Benchmark for ε-FeO(OH)

Bulk modulus
- calculated, r2SCAN+U: 145 GPa
- calculated, r2SCAN+rVV10: 145 GPa
- calculated, DFT (r2SCAN): 137 GPa
- expt.: 135 GPa (synchrotron X-ray diffraction)
- expt.: 142.8 GPa (powder, energy-dispersive XRD in a multi-anvil press)

Volume
- calculated, DFT (PBE): 8.43 Å³/atom
- calculated, SevenNet-l3i5 (machine-learned potential): 8.636 Å³/atom
- calculated, r2SCAN+rVV10: 8.15 Å³/atom
- calculated, hybrid DFT (HSE06): 8.3 Å³/atom
- calculated, r2SCAN+U+rVV10: 8.23 Å³/atom
- calculated, r2SCAN+U: 8.33 Å³/atom
- calculated, SevenNet-0 (machine-learned potential): 8.607 Å³/atom
- calculated, DFT (r2SCAN): 8.27 Å³/atom
- expt.: 8.19 Å³/atom (diffraction)

Thermal expansion at 300 K
- calculated, r2SCAN+rVV10, quasi-harmonic to first order: 9.4 10⁻⁶/K
- calculated, r2SCAN+rVV10, fully quasi-harmonic: 9.8 10⁻⁶/K
- calculated, a learned potential, quasi-harmonic to first order, on a structure that the potential relaxed and DFT didn't: 8.9 10⁻⁶/K
- expt.: 8.7 10⁻⁶/K (give or take 2.3, at 300 K, by x-ray diffraction under pressure)
- expt.: 8.67 10⁻⁶/K (300 K, synchrotron X-ray diffraction)